Simulation summary

When BaCo2(AsO4)2 (R-3) is measured, the ordered moment is 2.5 μB (single crystal, for Co, 1.8 K, VSM). At the HSE06 level, BaCo2(AsO4)2 (space group P-1) shows a largest absolute integrated magnetization in any Co atomic sphere of 2.59 μB.